compound, space group, system, functional, remark, result, measured
C2HgN2Se2, C2/m, 2 GPa, TM, -, harmonic mean of the directional hole effective masses 0.911 m_0, -
In2AgSb, P4/mmm, -, LDA, -, average DOS within approximately ±0.2 eV of the Fermi level 0.452 states/eV per atom; mean Fermi velocity ⟨v_F⟩ 9.421 10⁵ m/s, -
InSb, Cmcm, shear strain of +1.5% between the [010] and [100] directions, MACE-MPA-0 (machine-learned potential), -, energy relative to the unstrained structure 0.276 meV atom⁻¹; shearing stress 0.200 GPa, -
MoO5W, Pmma, -, PET-MAD-S 1.6 (machine-learned potential), -, cell volume per atom 12 Å3/atom, -
Ge2InMgPd8Pt2, I4/mmm, -, r²SCAN, -, average DOS within approximately ±0.4 eV of the Fermi level 0.575 states/eV per atom, -
La4PtSe3, Cmmm, -, r²SCAN, -, cell volume per atom 29 Å3/atom, -
CO2, P42/mnm, 1 GPa, r2SCAN+rVV10, -, cell volume per atom 12 Å3/atom, "CO2 (Pa-3) at ambient pressure: volume 14.82 Å³/atom (150 K, diffraction)"
CoIrMgSn, F-43m, -, r²SCAN, -, cell volume per atom 15 Å3/atom, -
Pd6Si, P4/mmm, at 6 GPa, OFR2, -, cell volume per atom 14 Å3/atom, -
NiO3Zr, R-3, -, r²SCAN, doubtful, harmonic mean of the directional hole effective masses 1.815 m_0, -
Ag2F3, R-3c, started as R-3, HISS, "doubtful: the run may have ended in a false, metastable or unconverged electronic or spin state", average DOS within approximately ±0.2 eV of the Fermi level 0.298 states/eV per atom, -
AuBSe2, I-42d, -, HSE06, -, heat of formation 0.0 eV per atom, -
CdPbS2, P3m1, 0.5 GPa, r²SCAN, -, electron effective mass m* 0.42 m_0, -
GaNi9Sc2, P4/mmm, "biaxial ε_∥ = -1.2%, (001) plane", PBEsol, -, a 3.591 Å; lattice parameter c 10.87 Å; mass density 8.148 g cm⁻³; mean nearest-neighbour distance 2.505 Å; distance from nickel to the closest atom in its first coordination shell 2.470 Å; maximum first-shell Ni–neighbour separation r_max 2.602 Å, -
GeCu3O4, Pc, -, optPBE-vdW, doubtful: it includes the strain energy of another functional's geometry, heat of formation -0.9 eV per atom, -
Al3SbO7, R3m, -, DD-r2SCANH, -, calculated smallest direct gap 5.359 eV, -